Computed values

- Sc<sub>2</sub>Pd<sub>2</sub>Sn in R-3m: MACE-MPA-0 (machine-learned potential) cell volume per atom 18.6 Å^3/atom
- Pt<sub>8</sub>Zn<sub>4</sub>SiGe<sub>3</sub> in Cm: r2SCAN cell volume per atom 16.6 Å^3/atom
- Hf3Ru4In in C2/m: PBEsol cell volume per atom 16.4 Å^3/atom
- Sc<sub>3</sub>Sn<sub>3</sub>Si<sub>2</sub> in P-62m: PBEsol cell volume per atom 20.5 Å^3/atom
- LaCuGa<sub>6</sub> in P4/mmm: SevenNet-l3i5 (machine-learned potential) cell volume per atom 19.1 Å^3/atom
- Co5Pd2 in C2/m: PET-OMat-S (machine-learned potential) cell volume per atom 12.3 Å^3/atom
- Li<sub>2</sub>ScSbS<sub>4</sub> in P2/m: BLYP cell volume per atom 20.8 Å^3/atom
- Zn<sub>3</sub>CdSi<sub>4</sub>As<sub>8</sub> in C2: HSE06 cell volume per atom 22.2 Å^3/atom
- β-silver iodide in P6<sub>3</sub>mc: optB88-vdW cell volume per atom 36.4 Å^3/atom; vs experimental value: volume 34.03 Å³/atom (diffraction)
- Cr<sub>12</sub>Ga<sub>2</sub>Sn in I4/m: r2SCAN cell volume per atom 12.2 Å^3/atom
- Hf<sub>4</sub>Ni<sub>4</sub>Si<sub>5</sub>Ge<sub>3</sub> in Cm: HSE06 cell volume per atom 14.8 Å^3/atom
- In<sub>8</sub>Bi<sub>3</sub>P<sub>5</sub> in C2: PBEsol cell volume per atom 31.3 Å^3/atom
- Cs<sub>2</sub>MgI<sub>4</sub> in I4/mmm: vdW-DF2 cell volume per atom 49.2 Å^3/atom
- Ta<sub>2</sub>Co<sub>3</sub>Ni<sub>3</sub>Al<sub>4</sub> in I4/mmm: HSE12s cell volume per atom 12.2 Å^3/atom
- KGaTe<sub>2</sub> in C2/m: r2SCAN cell volume per atom 31.2 Å^3/atom
- Cd<sub>2</sub>Zn<sub>3</sub>S<sub>3</sub>Se<sub>2</sub> in R3m: Stillinger-Weber (force field) cell volume per atom 22.9 Å^3/atom